Relaxed structures from a DFT study of Se on O's site in MoO3 (Pnma)

They can include metastable forms and reference structures, such as a clean host or a free molecule. Learned potentials proposed many of the starting structures, and made any amorphous part.

A periodic cell (Mo32O95Se, charge -1, atomic moments summing to 0.9 μB), relaxed in r2SCAN+rVV10 with forces of up to 0.19 eV/Å left:
128
Lattice="0 7.3568 -7.8071 0 -7.3568 -7.8071 -13.7642 0 0" pbc="T T T"
Mo -5.162 0.92 -13.972
O -3.488 0.92 -13.843
O -5.627 -0.936 -13.674
O -1.221 -0.926 -13.737
O -12.574 0.921 -13.579
O -10.328 -1.099 -13.511
Mo -8.667 -1.232 -13.408
Se -7.719 0.924 -13.166
Mo -1.45 -0.921 -12.011
Mo -1.45 2.761 -12.011
O -5.658 -2.797 -11.79
O -3.104 -0.93 -11.837
O -5.302 0.922 -11.778
O -3.104 2.769 -11.836
O -0.931 -2.764 -11.713
O -12.856 -0.927 -11.708
O -0.919 0.92 -11.706
O -12.855 2.763 -11.704
O -8.342 -1.344 -11.638
O -10.675 0.918 -11.578
O -8.341 3.183 -11.638
O -10.698 -2.85 -11.534
Mo -12.351 -2.775 -11.398
Mo -12.33 0.917 -11.407
Mo -5.443 -2.756 -10.062
Mo -5.443 4.596 -10.061
O -7.836 0.92 -10.012
Mo -5.33 0.92 -10.046
O -3.781 -2.766 -9.912
O -3.781 4.605 -9.912
O -1.225 -4.593 -9.832
O -5.946 -0.901 -9.828
O -1.221 -0.928 -9.838
O -5.945 2.74 -9.824
O -1.221 2.766 -9.839
O -5.963 -4.604 -9.721
O -12.593 -2.762 -9.674
O -12.554 0.917 -9.679
O -3.689 0.919 -9.74
O -12.593 4.604 -9.673
O -9.97 -4.616 -9.635
O -7.744 -2.777 -9.624
O -10.033 -0.905 -9.605
Mo -8.365 -0.906 -9.551
O -10.033 2.743 -9.604
Mo -8.365 2.745 -9.551
O -7.744 4.616 -9.624
Mo -8.322 -4.594 -9.404
Mo -1.452 -4.592 -8.107
Mo -1.46 -0.92 -8.112
Mo -1.46 2.76 -8.113
Mo -1.452 6.432 -8.106
O -3.114 -0.951 -7.96
O -3.114 2.789 -7.961
O -5.517 -6.439 -7.862
O -3.108 -4.555 -7.947
O -5.568 -2.712 -7.879
O -5.651 0.916 -7.899
O -5.568 4.556 -7.879
O -3.108 6.395 -7.946
O -0.935 -6.437 -7.809
O -12.861 -4.598 -7.798
O -0.914 -2.756 -7.798
O -12.878 -0.913 -7.808
O -8.083 -0.793 -7.822
O -0.946 0.92 -7.812
O -8.083 2.63 -7.822
O -12.878 2.749 -7.811
O -0.914 4.595 -7.798
O -12.86 6.435 -7.795
O -10.69 -2.721 -7.703
O -10.677 0.92 -7.654
O -10.69 4.556 -7.704
O -10.673 -6.436 -7.647
O -8.245 -4.54 -7.617
O -8.247 6.378 -7.617
Mo -12.33 -6.438 -7.497
Mo -12.343 -2.749 -7.505
Mo -12.33 0.918 -7.501
Mo -12.343 4.584 -7.505
Mo -5.333 -2.749 -6.154
Mo -5.387 0.919 -6.175
Mo -5.332 4.59 -6.153
O -7.71 -2.651 -5.95
O -3.676 -2.634 -5.975
O -3.723 0.919 -6.024
O -7.71 4.49 -5.951
O -3.676 4.472 -5.975
O -5.629 -4.581 -5.872
O -1.222 -4.593 -5.929
O -1.247 -0.908 -5.932
O -1.248 2.746 -5.931
O -12.558 -2.734 -5.776
O -5.917 -0.891 -5.839
O -12.57 0.921 -5.774
O -7.708 0.919 -5.836
O -5.917 2.73 -5.843
O -12.559 4.567 -5.776
O -10.325 -4.419 -5.703
O -9.931 -0.915 -5.744
O -9.931 2.753 -5.746
Mo -8.665 -4.288 -5.601
Mo -8.268 -0.877 -5.552
Mo -8.268 2.716 -5.553
Mo -1.465 -0.912 -4.204
Mo -1.465 2.752 -4.204
O -5.658 -2.725 -3.982
O -3.118 -0.892 -4.016
O -5.63 0.921 -3.962
O -3.117 2.73 -4.016
O -0.931 -2.753 -3.906
O -12.889 -0.91 -3.899
O -0.928 0.92 -3.89
O -12.889 2.747 -3.896
O -8.09 -0.917 -3.809
O -10.679 0.918 -3.783
O -8.09 2.756 -3.81
O -10.698 -2.667 -3.727
Mo -12.351 -2.745 -3.59
Mo -12.333 0.918 -3.598
Mo -5.421 0.92 -2.239
O -3.759 0.918 -2.075
O -1.226 -0.926 -2.024
O -5.964 -0.913 -1.918
O -12.545 0.917 -1.866
O -9.971 -0.901 -1.828
O -7.751 0.92 -1.801
Mo -8.322 -0.923 -1.597

A periodic cell (Mo32O95Se, charge +1, atomic moments summing to 0.9 μB), relaxed in r2SCAN+rVV10 with forces of up to 0.25 eV/Å left:
128
Lattice="0 7.3568 -7.8071 0 -7.3568 -7.8071 -13.7642 0 0" pbc="T T T"
O -3.749 0.92 -13.869
O -1.219 -0.913 -13.726
O -5.988 -0.947 -13.57
O -12.565 0.922 -13.594
O -9.983 -1.002 -13.542
Mo -5.358 0.92 -13.499
Mo -8.328 -1.14 -13.342
Mo -1.444 -0.918 -12.002
Mo -1.444 2.759 -12.002
O -5.61 -2.827 -11.764
O -3.105 -0.891 -11.833
O -3.104 2.731 -11.832
O -0.923 -2.759 -11.703
O -12.86 -0.921 -11.716
O -8.061 -0.757 -11.677
O -5.556 0.921 -11.702
O -0.906 0.92 -11.694
O -8.062 2.597 -11.677
O -12.859 2.758 -11.712
O -10.66 -2.739 -11.589
O -10.674 0.918 -11.624
Mo -12.32 -2.756 -11.412
Mo -12.327 0.918 -11.411
Mo -5.406 -2.767 -10.02
Mo -5.407 4.607 -10.019
O -3.753 -2.814 -9.863
O -7.827 -2.687 -9.948
O -7.827 4.526 -9.946
O -3.753 4.654 -9.862
O -1.218 -4.599 -9.826
O -5.895 -0.944 -9.774
O -1.223 -0.927 -9.825
Mo -5.304 0.92 -9.785
O -3.653 0.919 -9.814
O -5.894 2.783 -9.771
O -1.222 2.765 -9.825
O -6.077 -4.613 -9.725
O -10.052 -4.537 -9.719
O -12.541 -2.752 -9.688
O -9.965 -0.855 -9.655
O -12.525 0.916 -9.683
O -7.707 0.919 -9.701
O -9.965 2.691 -9.654
O -12.541 4.595 -9.688
Mo -8.396 -4.505 -9.585
Mo -8.312 -0.895 -9.485
Mo -8.312 2.734 -9.484
Mo -1.439 -4.595 -8.101
Mo -1.444 -0.923 -8.1
Mo -1.444 2.763 -8.101
Mo -1.439 6.435 -8.1
O -3.093 -4.587 -7.923
O -8.17 -4.25 -7.854
O -5.634 -2.78 -7.851
O -3.103 -0.944 -7.927
O -5.548 0.918 -7.862
O -3.103 2.783 -7.928
O -5.635 4.622 -7.851
O -8.171 6.091 -7.853
O -3.093 6.427 -7.922
O -0.904 -6.436 -7.801
O -12.846 -4.598 -7.812
O -0.903 -2.759 -7.794
O -8.089 -0.975 -7.751
O -12.861 -0.917 -7.807
O -0.925 0.92 -7.801
O -12.861 2.753 -7.811
O -8.088 2.814 -7.75
O -0.903 4.599 -7.794
O -12.846 6.435 -7.808
O -10.671 -6.435 -7.666
O -10.669 -2.725 -7.689
O -10.665 0.921 -7.666
O -10.669 4.561 -7.689
Mo -12.34 -6.438 -7.505
Mo -12.325 -2.753 -7.507
Mo -12.324 0.919 -7.504
Mo -12.325 4.588 -7.508
O -6.343 -6.438 -7.433
Se -8.068 -6.437 -6.937
Mo -5.372 -2.749 -6.112
Mo -5.293 0.919 -6.076
Mo -5.372 4.588 -6.112
O -3.718 -2.791 -5.973
O -7.741 0.919 -5.981
O -3.642 0.92 -5.977
O -3.718 4.629 -5.974
O -1.22 -4.605 -5.918
O -5.874 -0.895 -5.869
O -1.226 -0.919 -5.918
O -5.874 2.734 -5.873
O -1.227 2.757 -5.918
O -5.989 -4.57 -5.763
O -12.541 -2.76 -5.782
O -7.732 -2.633 -5.802
O -9.996 -0.881 -5.751
O -12.551 0.922 -5.78
O -9.996 2.72 -5.752
O -7.733 4.473 -5.802
O -12.541 4.594 -5.782
O -9.982 -4.517 -5.734
Mo -8.343 -0.84 -5.607
Mo -8.342 2.679 -5.607
Mo -8.327 -4.377 -5.535
Mo -1.443 -0.913 -4.192
Mo -1.443 2.754 -4.193
O -5.61 -2.693 -3.956
O -3.101 -0.87 -4.008
O -5.587 0.921 -3.984
O -3.1 2.712 -4.009
O -0.924 -2.757 -3.895
O -12.847 -0.924 -3.906
O -8.102 -0.804 -3.869
O -0.892 0.92 -3.891
O -8.102 2.644 -3.869
O -12.847 2.761 -3.902
O -10.66 -2.776 -3.782
O -10.664 0.919 -3.786
Mo -12.32 -2.763 -3.605
Mo -12.321 0.918 -3.602
Mo -5.609 0.921 -2.238
O -1.218 -0.919 -2.018
O -10.053 -0.98 -1.911
O -6.077 -0.903 -1.921
O -12.53 0.917 -1.875
Mo -8.396 -1.012 -1.778
O -7.91 0.92 -1.834
O -4.005 0.92 -1.801

A periodic cell (Mo32O95Se, charge +4), relaxed in r2SCAN+rVV10 with forces of up to 0.20 eV/Å left:
128
Lattice="0 7.3568 -7.8071 0 -7.3568 -7.8071 -13.7642 0 0" pbc="T T T"
Mo -5.129 1.033 -13.882
O -1.207 -0.909 -13.759
O -3.475 1.007 -13.811
O -6.084 -0.854 -13.561
O -10.272 -0.405 -13.556
O -12.531 1.018 -13.62
Se -7.721 -0.277 -13.059
O -10.689 -2.557 -12.152
Mo -1.419 -0.846 -12.033
Mo -1.438 2.844 -12.038
O -3.074 -0.936 -11.857
O -3.095 2.858 -11.862
O -12.843 -0.852 -11.757
O -5.591 0.869 -11.817
O -0.925 0.985 -11.763
O -8.063 2.508 -11.826
O -5.724 -2.826 -11.748
O -0.752 -2.697 -11.683
O -8.204 -1.102 -11.692
O -12.841 2.833 -11.699
Mo -12.375 -2.685 -11.503
O -10.661 1 -11.498
Mo -12.319 1.007 -11.401
Mo -5.451 4.569 -10.066
Mo -5.439 -2.825 -10.025
Mo -5.408 0.879 -10.044
O -1.203 -4.543 -9.873
O -3.786 -2.787 -9.911
O -1.188 -0.839 -9.861
O -3.761 0.909 -9.898
O -7.809 4.529 -9.852
O -12.225 -2.693 -9.811
O -5.984 -0.963 -9.77
O -7.793 0.841 -9.781
O -5.972 2.703 -9.776
O -1.238 2.791 -9.841
O -3.808 4.599 -9.846
O -5.971 -4.683 -9.672
O -12.588 0.97 -9.687
O -12.403 4.668 -9.664
O -7.777 -2.875 -9.586
O -9.949 -0.998 -9.645
O -9.972 2.779 -9.643
O -9.912 -4.589 -9.5
Mo -8.318 2.694 -9.459
Mo -8.306 -0.968 -9.397
Mo -8.272 -4.7 -9.324
Mo -1.44 -4.526 -8.148
Mo -1.437 -0.865 -8.138
Mo -1.47 2.784 -8.122
Mo -1.452 6.512 -8.136
O -3.097 -4.523 -7.988
O -3.094 -0.89 -7.995
O -3.103 6.435 -7.951
O -12.839 -4.51 -7.865
O -0.865 -2.694 -7.875
O -5.606 0.876 -7.882
O -12.769 2.836 -7.855
O -3.123 2.801 -7.946
O -0.836 4.648 -7.887
O -5.515 -6.527 -7.751
O -10.701 -6.384 -7.768
O -0.922 -6.369 -7.81
O -5.632 -2.777 -7.841
O -12.816 -0.88 -7.844
O -0.902 0.979 -7.796
O -8.113 2.703 -7.75
O -5.77 4.57 -7.833
O -12.864 6.497 -7.848
O -8.143 -0.925 -7.676
O -10.636 0.929 -7.709
O -8.445 6.109 -7.686
O -10.638 -2.703 -7.616
Mo -12.47 4.654 -7.568
Mo -12.353 -6.346 -7.539
O -8.05 -4.94 -7.509
Mo -12.301 -2.7 -7.474
Mo -12.29 0.942 -7.534
O -10.636 4.797 -7.364
Mo -5.365 0.865 -6.156
Mo -5.31 -2.731 -6.128
Mo -5.528 4.522 -6.121
O -1.211 -4.487 -5.954
O -3.659 -2.689 -6.04
O -1.206 -0.892 -5.957
O -3.716 0.915 -5.988
O -1.195 2.875 -5.958
O -3.882 4.662 -5.987
O -7.726 0.879 -5.877
O -12.761 4.659 -5.89
Mo -9.565 5.452 -5.908
O -5.822 -4.613 -5.842
O -12.554 -2.705 -5.769
O -7.863 -2.712 -5.836
O -5.918 -0.943 -5.827
O -12.512 0.982 -5.811
O -5.97 2.694 -5.821
O -7.825 4.434 -5.767
O -10.118 -4.49 -5.696
Mo -8.461 -4.422 -5.656
O -9.913 2.799 -5.706
O -10.026 -0.807 -5.648
Mo -8.373 -0.868 -5.51
Mo -8.257 2.632 -5.419
Mo -1.437 -0.874 -4.233
Mo -1.424 2.805 -4.23
O -3.092 -0.909 -4.066
O -3.079 2.846 -4.078
O -5.627 -2.782 -3.995
O -5.646 0.872 -3.95
O -0.902 0.987 -3.962
O -12.792 2.848 -3.961
O -0.871 -2.691 -3.879
O -12.804 -0.862 -3.916
O -10.635 -2.73 -3.837
O -8.099 -0.899 -3.801
O -10.634 1.007 -3.73
O -8.109 2.604 -3.686
Mo -12.281 -2.694 -3.609
Mo -12.296 0.974 -3.625
Mo -5.412 0.849 -2.23
O -3.759 0.879 -2.086
O -1.229 -0.828 -2.049
O -10.035 -0.983 -1.942
O -5.996 -0.972 -1.897
O -12.582 1.003 -1.918
O -7.823 0.81 -1.794
Mo -8.408 -1.029 -1.63

A periodic cell (Mo32O95Se, charge +3, atomic moments summing to 0.9 μB), relaxed in r2SCAN+rVV10 with forces of up to 0.19 eV/Å left:
128
Lattice="0 7.3568 -7.8071 0 -7.3568 -7.8071 -13.7642 0 0" pbc="T T T"
Mo -5.194 1.03 -13.879
O -1.226 -0.916 -13.773
O -3.538 0.991 -13.781
O -10.439 -0.696 -13.669
O -6.131 -0.762 -13.558
O -12.546 0.999 -13.645
Se -7.843 -0.254 -13.036
O -10.694 -2.62 -12.055
Mo -1.424 -0.87 -12.043
Mo -1.445 2.817 -12.044
O -3.102 2.835 -11.862
O -12.857 -0.873 -11.773
O -3.078 -0.931 -11.847
O -5.543 0.916 -11.755
O -0.927 0.963 -11.763
O -5.714 -2.746 -11.722
O -0.785 -2.714 -11.714
O -7.997 2.6 -11.66
O -12.853 2.8 -11.734
O -10.657 0.938 -11.569
Mo -12.341 -2.703 -11.493
O -7.932 -0.806 -11.482
Mo -12.315 0.969 -11.436
Mo -5.419 -2.783 -10.002
Mo -5.366 0.915 -10.001
Mo -5.428 4.599 -10.041
O -1.208 -4.557 -9.876
O -3.763 -2.791 -9.9
O -1.208 -0.877 -9.864
O -1.277 2.768 -9.853
O -7.785 4.567 -9.865
O -12.254 -2.706 -9.786
O -3.716 0.935 -9.843
O -3.782 4.637 -9.821
O -5.966 -4.651 -9.696
O -5.898 -0.927 -9.678
O -12.563 0.943 -9.717
O -5.917 2.756 -9.715
O -12.493 4.639 -9.723
O -7.763 -2.821 -9.622
O -9.921 -0.926 -9.614
O -7.716 0.92 -9.597
O -9.942 2.742 -9.634
O -9.916 -4.555 -9.488
Mo -8.274 -0.928 -9.397
Mo -8.29 2.736 -9.415
Mo -8.269 -4.647 -9.322
Mo -1.444 -4.542 -8.152
Mo -1.454 -0.897 -8.141
Mo -1.496 2.756 -8.132
Mo -1.473 6.511 -8.144
O -3.102 -4.542 -7.988
O -3.111 -0.933 -7.978
O -3.126 6.473 -7.954
O -12.833 -4.533 -7.882
O -0.873 -2.719 -7.867
O -12.815 -0.896 -7.855
O -12.897 2.78 -7.894
O -3.147 2.807 -7.928
O -0.895 4.635 -7.897
O -12.883 6.483 -7.876
O -5.528 -6.462 -7.768
O -10.685 -6.403 -7.766
O -0.925 -6.381 -7.823
O -5.631 -2.8 -7.823
O -5.566 0.938 -7.827
O -0.95 0.943 -7.812
O -5.782 4.637 -7.802
O -8.098 -0.947 -7.66
O -10.657 0.97 -7.687
O -8.099 2.844 -7.696
O -8.499 6.023 -7.734
Mo -12.341 -6.371 -7.562
O -8.004 -4.828 -7.562
O -10.625 -2.732 -7.593
Mo -12.315 0.941 -7.551
Mo -12.539 4.622 -7.618
O -10.727 4.573 -7.648
Mo -12.289 -2.719 -7.504
Mo -9.614 5.259 -6.211
Mo -5.334 -2.728 -6.109
Mo -5.348 0.902 -6.108
Mo -5.558 4.593 -6.089
O -1.224 -4.521 -5.961
O -3.681 -2.734 -6.012
O -1.211 -0.909 -5.964
O -1.216 2.847 -5.97
O -3.91 4.726 -5.956
O -7.739 0.902 -5.882
O -3.698 0.947 -5.936
O -12.711 4.638 -5.919
O -5.903 -4.608 -5.796
O -12.576 -2.731 -5.798
O -7.818 -2.745 -5.806
O -5.891 -0.926 -5.83
O -12.556 0.972 -5.828
O -5.973 2.742 -5.783
O -9.88 2.957 -5.759
O -9.943 -4.665 -5.675
O -10 -0.849 -5.661
O -7.793 4.476 -5.687
Mo -8.293 -4.518 -5.545
Mo -8.346 -0.891 -5.542
Mo -8.224 2.666 -5.409
Mo -1.44 -0.886 -4.24
Mo -1.425 2.801 -4.24
O -3.096 -0.914 -4.075
O -3.08 2.854 -4.071
O -5.603 -2.757 -3.97
O -0.911 0.969 -3.964
O -12.825 2.824 -3.967
O -10.647 -2.781 -3.856
O -0.89 -2.713 -3.9
O -12.805 -0.878 -3.947
O -5.664 0.887 -3.941
O -8.065 -0.887 -3.822
O -10.642 1.032 -3.805
Mo -12.3 -2.721 -3.658
Mo -12.302 0.97 -3.655
O -8.12 2.589 -3.681
Mo -5.412 0.881 -2.218
O -1.247 -0.843 -2.057
O -3.756 0.901 -2.096
O -10.033 -0.943 -2.019
O -5.985 -0.937 -1.882
O -12.556 0.978 -1.939
O -7.826 0.818 -1.765
Mo -8.409 -0.994 -1.696

A periodic cell (Mo32O95Se, charge +6), relaxed in r2SCAN+rVV10 with forces of up to 0.15 eV/Å left:
128
Lattice="0 7.3568 -7.8071 0 -7.3568 -7.8071 -13.7642 0 0" pbc="T T T"
Mo -4.997 0.928 -14.021
O -3.352 1.04 -13.862
O -1.236 -0.928 -13.786
O -5.489 -0.883 -13.699
O -9.637 -0.202 -13.603
O -12.511 0.968 -13.639
Se -7.39 0.277 -12.414
O -10.712 -2.367 -12.338
Mo -1.446 -0.84 -12.062
O -8.196 1.888 -12.137
Mo -1.454 2.848 -12.067
O -3.097 -0.975 -11.882
O -3.108 2.868 -11.873
O -5.68 -2.751 -11.755
O -12.914 -0.846 -11.761
O -0.958 0.987 -11.795
O -0.741 -2.707 -11.695
O -5.894 0.722 -11.692
O -12.852 2.824 -11.73
Mo -12.434 -2.674 -11.553
O -10.698 0.943 -11.524
O -8.104 -0.849 -11.433
Mo -12.352 0.999 -11.408
Mo -5.432 4.571 -10.053
Mo -5.431 -2.806 -10.021
O -3.828 0.89 -9.969
O -1.165 -4.543 -9.899
O -3.786 -2.757 -9.874
O -12.188 -2.68 -9.884
O -1.229 -0.832 -9.878
O -1.238 2.776 -9.85
O -7.781 4.499 -9.889
O -6.022 2.692 -9.809
O -3.79 4.566 -9.842
O -5.97 -4.663 -9.735
O -12.595 0.98 -9.69
O -12.402 4.652 -9.671
O -9.989 -4.586 -9.595
O -7.853 -2.866 -9.601
O -5.994 -0.971 -9.637
Mo -5.443 0.867 -9.645
O -9.929 2.799 -9.602
Mo -8.346 -4.684 -9.539
O -10.006 -0.962 -9.544
O -7.823 0.904 -9.546
Mo -8.368 -0.959 -9.316
Mo -8.295 2.749 -9.3
Mo -1.442 -4.516 -8.179
Mo -1.446 -0.864 -8.153
Mo -1.482 6.538 -8.161
O -3.101 -4.519 -8.061
Mo -1.513 2.736 -8.141
O -3.102 -0.842 -7.972
O -3.167 2.654 -8.019
O -3.136 6.457 -7.983
O -5.379 -6.434 -7.907
O -12.839 -4.51 -7.872
O -0.862 -2.688 -7.903
O -12.819 -0.885 -7.876
O -0.868 4.634 -7.918
O -12.931 6.511 -7.899
O -10.726 -6.437 -7.827
O -0.945 -6.36 -7.826
O -5.708 -2.845 -7.803
O -5.578 0.945 -7.809
O -0.88 0.976 -7.802
O -12.71 2.837 -7.849
O -5.709 4.512 -7.828
O -10.651 -2.698 -7.662
O -10.62 0.919 -7.698
O -8.326 6.071 -7.698
Mo -12.371 -6.357 -7.561
O -8.159 -4.906 -7.555
O -8.143 -1.028 -7.591
O -8.128 2.886 -7.59
Mo -12.615 4.655 -7.609
Mo -12.314 -2.701 -7.483
Mo -12.278 0.922 -7.541
O -10.718 4.972 -7.324
Mo -5.329 -2.839 -6.103
O -3.683 -2.747 -6.082
O -3.688 4.405 -6.089
Mo -5.328 4.596 -6.128
O -1.231 -4.465 -5.982
O -1.194 -0.901 -5.975
O -1.233 2.87 -5.977
Mo -9.606 5.49 -5.977
Mo -8.635 -4.471 -5.881
O -7.802 0.897 -5.872
Mo -5.404 0.886 -5.925
O -12.805 4.664 -5.916
O -5.753 -4.732 -5.809
O -10.284 -4.438 -5.829
O -12.544 -2.692 -5.779
O -5.925 -0.939 -5.846
O -3.759 0.944 -5.848
O -12.51 0.964 -5.82
O -6.022 2.726 -5.779
O -7.937 -2.821 -5.665
O -9.942 2.742 -5.682
O -10.036 -0.852 -5.598
O -7.983 4.602 -5.624
Mo -8.386 -0.894 -5.481
Mo -8.284 2.667 -5.466
Mo -1.437 -0.894 -4.255
Mo -1.433 2.786 -4.241
O -3.093 -0.952 -4.101
O -5.619 -2.78 -3.985
O -0.901 0.982 -3.986
O -3.081 2.845 -4.045
O -12.726 2.867 -4.006
O -0.865 -2.697 -3.886
O -12.796 -0.881 -3.916
O -5.736 0.867 -3.944
O -10.628 -2.784 -3.832
O -8.071 -0.877 -3.779
O -10.629 0.959 -3.715
O -8.11 2.618 -3.698
Mo -12.277 -2.716 -3.619
Mo -12.294 0.947 -3.643
Mo -5.37 0.869 -2.198
O -3.72 0.894 -2.212
O -1.255 -0.823 -2.068
O -10.01 -1.066 -1.889
O -5.959 -0.954 -1.891
O -12.617 1.022 -1.949
O -7.863 0.841 -1.765
Mo -8.378 -1.033 -1.621

A periodic cell (Mo32O95Se, charge +5, atomic moments summing to 0.9 μB), relaxed in r2SCAN+rVV10 with forces of up to 0.12 eV/Å left:
128
Lattice="0 7.3568 -7.8071 0 -7.3568 -7.8071 -13.7642 0 0" pbc="T T T"
Mo -5.014 0.924 -14.02
O -3.372 1.029 -13.856
O -1.234 -0.924 -13.769
O -5.526 -0.875 -13.677
O -12.53 0.942 -13.611
O -9.614 -0.371 -13.54
Se -7.401 0.339 -12.395
O -8.215 1.91 -12.107
Mo -1.449 -0.886 -12.04
Mo -1.437 2.809 -12.04
O -3.108 -0.927 -11.867
O -10.716 -2.606 -11.815
O -0.935 0.96 -11.75
O -3.095 2.821 -11.844
O -5.674 -2.742 -11.744
O -0.867 -2.724 -11.714
O -12.906 -0.876 -11.712
O -5.894 0.768 -11.678
O -12.855 2.803 -11.71
O -10.708 0.915 -11.527
Mo -12.356 -2.705 -11.415
O -8.053 -0.829 -11.412
Mo -12.363 0.957 -11.385
Mo -5.416 -2.792 -10.01
Mo -5.416 4.565 -10.048
O -1.191 -4.564 -9.86
O -3.771 -2.758 -9.869
O -3.826 0.905 -9.924
O -7.793 4.507 -9.906
O -3.775 4.549 -9.853
O -1.247 -0.864 -9.845
O -6.028 2.711 -9.778
O -1.227 2.782 -9.821
O -5.956 -4.64 -9.718
O -12.415 -2.726 -9.697
O -12.589 0.97 -9.661
O -9.934 2.795 -9.672
O -12.407 4.644 -9.662
Mo -8.378 -4.67 -9.588
O -10.021 -4.62 -9.577
O -7.883 -2.813 -9.568
O -10.054 -0.956 -9.562
O -5.97 -0.957 -9.632
Mo -5.445 0.873 -9.622
O -7.837 0.923 -9.54
Mo -8.414 -0.975 -9.429
Mo -8.312 2.751 -9.327
Mo -1.449 -4.538 -8.146
Mo -1.457 -0.89 -8.124
Mo -1.5 2.729 -8.113
Mo -1.471 6.509 -8.127
O -3.111 -4.538 -8.019
O -3.158 2.678 -7.992
O -3.13 6.43 -7.965
O -5.391 -6.458 -7.913
O -0.894 -2.714 -7.851
O -3.116 -0.859 -7.943
O -8.119 6.285 -7.892
O -10.709 -6.521 -7.767
O -0.94 -6.391 -7.813
O -12.832 -4.555 -7.825
O -5.701 -2.826 -7.799
O -12.84 -0.892 -7.831
O -5.606 0.962 -7.795
O -0.893 0.958 -7.797
O -12.736 2.829 -7.82
O -5.693 4.547 -7.823
O -0.837 4.614 -7.849
O -12.919 6.472 -7.842
O -10.643 -2.689 -7.652
O -10.634 0.926 -7.689
O -8.163 -4.916 -7.565
O -8.131 -0.954 -7.631
O -8.202 2.934 -7.599
Mo -12.364 -6.387 -7.527
Mo -12.312 -2.722 -7.498
Mo -12.297 0.909 -7.524
Mo -12.572 4.634 -7.543
O -10.643 4.907 -7.492
Mo -9.198 5.649 -6.662
Mo -5.343 -2.827 -6.092
O -3.679 4.432 -6.061
Mo -5.321 4.598 -6.115
O -1.226 -4.516 -5.956
O -3.697 -2.757 -6.046
O -1.212 -0.906 -5.954
O -1.227 2.82 -5.967
O -10.295 -4.457 -5.859
Mo -8.645 -4.47 -5.906
O -5.928 -0.922 -5.856
Mo -5.407 0.905 -5.903
O -3.762 0.943 -5.851
O -5.778 -4.734 -5.829
O -12.558 -2.714 -5.788
Mo -8.444 -0.861 -5.766
O -12.528 0.954 -5.809
O -7.845 0.95 -5.809
O -6.01 2.747 -5.786
O -12.654 4.646 -5.848
O -7.971 -2.809 -5.723
O -10.086 -0.822 -5.703
O -10.005 2.748 -5.652
O -7.973 4.649 -5.684
Mo -8.356 2.73 -5.482
Mo -1.431 -0.903 -4.231
Mo -1.426 2.789 -4.229
O -3.091 -0.954 -4.057
O -5.632 -2.801 -3.982
O -3.081 2.812 -4.031
O -10.65 -2.762 -3.856
O -0.869 -2.721 -3.883
O -12.826 -0.89 -3.908
O -8.03 -0.888 -3.918
O -5.719 0.905 -3.938
O -0.912 0.951 -3.94
O -12.839 2.809 -3.938
O -10.664 0.976 -3.743
O -8.134 2.723 -3.7
Mo -12.303 -2.725 -3.607
Mo -12.332 0.962 -3.608
Mo -5.35 0.898 -2.185
O -3.701 0.917 -2.19
Mo -8.323 -0.961 -2.128
O -9.97 -0.974 -2.017
O -5.934 -0.946 -1.955
O -1.237 -0.877 -2.032
O -7.823 0.863 -1.878
O -12.591 0.965 -1.897
